Calculated properties

DFT (r2SCAN) gives cubic Fe64PdSi63 (Pm-3m) an average volume per atom of 10.2 Å^3/atom. hybrid DFT (HSE06) predicts that tetragonal AgHg2AlS4 (I-42m) has an average volume per atom of 23.6 Å^3/atom. r2SCANh gives triclinic NaV3O7 (P1) an average volume per atom of 12.5 Å^3/atom. hybrid DFT (HSE06) gives orthorhombic Al5As3S3 (Pmm2) an average volume per atom of 23.0 Å^3/atom. r2SCAN+rVV10 gives tetragonal Sn5SbTe4 (I4/mmm) an average volume per atom of 30.9 Å^3/atom. r2SCAN+D4 predicts that hexagonal Sb2Te (P-3m1) has an average volume per atom of 32.0 Å^3/atom. DFT (r2SCAN) gives orthorhombic Hf4AlC2 (Cmcm) an average volume per atom of 15.9 Å^3/atom. r2SCANh predicts that Ba8Sr7MgTi16O48 (I4/mmm) has an average volume per atom of 12.2 Å^3/atom. DFT (r2SCAN) gives tetragonal LiBaCa2 (P4mm) an average volume per atom of 43.0 Å^3/atom. HSE06+D3 gives orthorhombic Bi2SeS2 (Pnma) an average volume per atom of 24.6 Å^3/atom. DFT (r2SCAN) predicts that tetragonal Sr15Ge16IrO48 (I-42m) has an average volume per atom of 11.0 Å^3/atom. DFT (r2SCAN) gives orthorhombic TaV (Cmmm) (no spin) an average volume per atom of 15.8 Å^3/atom. DFT (r2SCAN) gives spinel HgAl2S4 an average volume per atom of 19.6 Å^3/atom. Experimentally, HgAl2S4 (I-4) has a volume of 22.07 Å³/atom (diffraction). DFT (r2SCAN) gives Pt3Si (C2/m) an average volume per atom of 14.9 Å^3/atom. DFT (r2SCAN) predicts that triclinic Pt18Sn12Sb24Cl (P1) (no spin) has an average volume per atom of 23.7 Å^3/atom. DFT (r2SCAN) predicts that hexagonal HfVB4 (P6/mmm) has an average volume per atom of 8.8 Å^3/atom. DFT (r2SCAN) predicts that 2H-CuAlO2 (P63/mmc) has an average volume per atom of 9.9 Å^3/atom. Measurements on it find a volume of 9.99 Å³/atom (diffraction). r2SCAN+rVV10 predicts that monoclinic In4Se3S2 (P2_1/m) has an average volume per atom of 26.5 Å^3/atom. DFT (r2SCAN) predicts that MnCl2 (P-3m1) has an average volume per atom of 23.9 Å^3/atom. DFT (r2SCAN) predicts that tetragonal Sr2NiNbO6 (I4/m) has an average volume per atom of 12.0 Å^3/atom. HSEsol gives triclinic K7Ca8Bi8CrCl48 (P1) an average volume per atom of 31.3 Å^3/atom. DFT (r2SCAN) gives rhombohedral Zr6ON (R-3) an average volume per atom of 18.1 Å^3/atom. DFT (r2SCAN) gives cubic Zr2TcCu (Fm-3m) an average volume per atom of 17.6 Å^3/atom. DFT (r2SCAN) predicts that Ca16CuSi7O32 (P1) has an average volume per atom of 12.4 Å^3/atom. r2SCAN+rVV10 gives orthorhombic BaCu2GeTe4 (Ama2) an average volume per atom of 30.3 Å^3/atom. DFT (r2SCAN) gives MgPtIn (F-43m) an average volume per atom of 21.0 Å^3/atom. hybrid DFT (HSE06) predicts that Cu2HgGeTeSe3 (Cm) has an average volume per atom of 24.8 Å^3/atom. DFT (r2SCAN) predicts that monoclinic Sr2CdIrO6 (P2_1/c) has an average volume per atom of 13.6 Å^3/atom. hybrid DFT (HSE06) gives monoclinic TmAuW2O8 (P2/c) an average volume per atom of 13.3 Å^3/atom. DFT (r2SCAN) gives tetragonal Sc7As3 (I4/mcm) an average volume per atom of 20.9 Å^3/atom. r2SCAN+U gives SrMoO3 (C2/m) an average volume per atom of 12.8 Å^3/atom. DFT (r2SCAN) gives trigonal LiSc2Au3 (P-3m1) an average volume per atom of 18.2 Å^3/atom.